First-principles data

According to GW (G₀W₀@PBE), LaAlH6 (R-3m) has a theoretical VBM–CBM gap of 3.78 eV.

According to HSE06@PBE, ordered Mg<sub>0.5</sub>Cd<sub>0.5</sub>S (R3m, No. 160) (biaxially strained by +2% in the (0001) plane) has a theoretical VBM–CBM gap of 2.85 eV.

According to PBEsol, FeB-type HfSi (Pnma) (-1% biaxial strain in the (001) plane) has a theoretical VBM–CBM gap of 0.00 eV.

At the r2SCAN level, FeNiCl<sub>4</sub> (Cmmm, No. 65) shows a theoretical VBM–CBM gap of 0.32 eV.

According to GFN1-xTB (tight binding), ordered Hf<sub>0.25</sub>Ti<sub>0.75</sub>O<sub>2</sub> (P2/m, No. 10) (biaxially strained by -0.5% in the (001) plane) has a theoretical VBM–CBM gap of 1.49 eV.

According to B3LYP, Tl<sub>3</sub>Al<sub>3</sub>P<sub>3</sub>SbAs<sub>2</sub> (P31m, No. 157) has a theoretical VBM–CBM gap of 1.03 eV.

At the PBE level, ordered Cr<sub>2</sub>S<sub>1.5</sub>Se<sub>1.5</sub> (R3, No. 146) (under uniaxial strain of -0.8% in the [0001] direction) shows a theoretical VBM–CBM gap of 0.24 eV.

At the r²SCAN+rVV10 level, La5YO9 (P3m1) shows a theoretical VBM–CBM gap of 4.21 eV.

According to PW91, ordered LiTa<sub>0.5</sub>Nb<sub>0.5</sub>O<sub>3</sub> (R-3, No. 148) (under uniaxial strain of +3% in the [11-20] direction) has a theoretical VBM–CBM gap of 2.75 eV.

At the HSE06 level, MgSb2TiS6 (R3) shows a theoretical VBM–CBM gap of 1.34 eV.

According to HSE06@PBE, MgPbO2 (P4/nmm) has a theoretical VBM–CBM gap of 2.81 eV.

In the lab, SnS2 (P-3m1) shows a band gap of 2.22 eV (hexagonal, 300 K). According to GW (G₀W₀@PBE), 2H-tin disulfide has a theoretical VBM–CBM gap of 2.05 eV.

According to HSE06, Ga<sub>2</sub>AlBN<sub>4</sub> (Cm, No. 8) (at p = 4.5 GPa) has a theoretical VBM–CBM gap of 3.03 eV.

Experimentally, HgS (red HgS, P3121) has a band gap of 2.1 eV. At the HSE06 level, wurtzite HgS (P63mc) (started as wurtzite) shows a theoretical VBM–CBM gap of 0.45 eV.

When In0.5Ga0.5N (alloy, wurtzite, P63mc) is measured, the band gap is 1.75 eV (film, 295 K, optical absorption). According to PBE, InGaN2 (P-4m2) (-3% biaxial strain in the (001) plane) has a theoretical VBM–CBM gap of 0.24 eV.

According to HSEsol, Li<sub>5</sub>NCl<sub>2</sub> (R-3m, No. 166) (at p = 12 GPa) has a theoretical VBM–CBM gap of 2.84 eV.